Calculated properties

[r²SCAN] NbCoAg (#194): atomic volume = 15.3 Å³/atom
[MACE-MPA-0 (machine-learned potential)] MnGa₄ (#229), at 2 GPa: atomic volume = 17.5 Å³/atom
[PET-OMAD-S (machine-learned potential)] LaPdGaSi (#160): atomic volume = 19.9 Å³/atom
[SevenNet-0 (machine-learned potential)] Lu₂BiSbO₈ (#5): atomic volume = 12.7 Å³/atom
[PET-OMat-S+D3(BJ) (machine-learned potential)] ScInAl₂N₄ (#166), at 5 GPa: atomic volume = 9.8 Å³/atom
[HSE06] NbPtCu₂ (#123): atomic volume = 14.6 Å³/atom
[mBEEF] Y₂Ag₂Se₃S (#8): atomic volume = 26.0 Å³/atom
[HSE06] MgScHf₂N (#123): atomic volume = 17.8 Å³/atom
[r²SCAN] In₂Ga₄As₃Sb₃ (#156): atomic volume = 27.7 Å³/atom
[PET-OMAD-S (machine-learned potential)] rutile SnO2 (P42/mnm): atomic volume = 12.2 Å³/atom [expt.: volume 11.91 Å³/atom (diffraction)]
[MACE-MPA-0 (machine-learned potential)] KZnAs (#187): atomic volume = 28.0 Å³/atom [expt.: KZnAs (P63/mmc): volume 26.43 Å³/atom (diffraction)]
[PET-MAD-S 1.6 (machine-learned potential)] AuZn₄ (#139): atomic volume = 15.1 Å³/atom
[r²SCAN] FrGaO₂ (#122), -3.6% biaxial strain in the (001) plane: atomic volume = 18.1 Å³/atom
[PBEsol] MgSc₂Hf (#65) (remark: doubtful: it relaxed to a cell whose proportions differ from the given one's by over 8%): atomic volume = 22.6 Å³/atom
[MS1] Ba₂Se₃ (#36): atomic volume = 33.9 Å³/atom
[HSE06] Hf2VN3 (Immm): atomic volume = 11.1 Å³/atom
[revTPSS] MgPbSSe (#123): atomic volume = 24.3 Å³/atom
[HSE06] PdPt₃Zn₄ (#123): atomic volume = 14.2 Å³/atom
[PET-OMat-S (machine-learned potential)] TaNbPt₂Pd₈ (#12): atomic volume = 15.6 Å³/atom
[r²SCAN0] CuInZrSe₃ (#11): atomic volume = 24.7 Å³/atom
[r²SCAN+SOC] Nb7Au (P4/mmm), at 8 GPa: atomic volume = 17.2 Å³/atom
[MS2] ScRhAu2 (P4/mmm), -3% uniaxial strain along [110]: atomic volume = 16.1 Å³/atom
[MACE-MPA-0 (machine-learned potential)] Zn3GaAlSe6 (R3m): atomic volume = 24.0 Å³/atom
[HSE06] FeCo₃Mn₄ (#229) (remark: doubtful): atomic volume = 13.8 Å³/atom
[r²SCAN] Hf3CO2 (Immm), -2% biaxial strain in the (001) plane: atomic volume = 11.9 Å³/atom
[PBEsol] Ti₆PtAu (#200): atomic volume = 15.7 Å³/atom
[r²SCAN] InAlO₃ (#160), -2.4% biaxial strain in the (11-20) plane: atomic volume = 10.6 Å³/atom
[HSE06] GaAl₃BP₅ (#160): atomic volume = 18.7 Å³/atom
[WC] Mg3GaO (Pm-3m): atomic volume = 15.6 Å³/atom
[PBEsol] bcc Rh: atomic volume = 13.9 Å³/atom [expt.: Rh (Fm-3m): volume 13.75 Å³/atom (diffraction)]
[HSE06] Rb₂PbAs₂ (#72): atomic volume = 38.7 Å³/atom
[TM] NbPt₂Al₃ (#123): atomic volume = 15.0 Å³/atom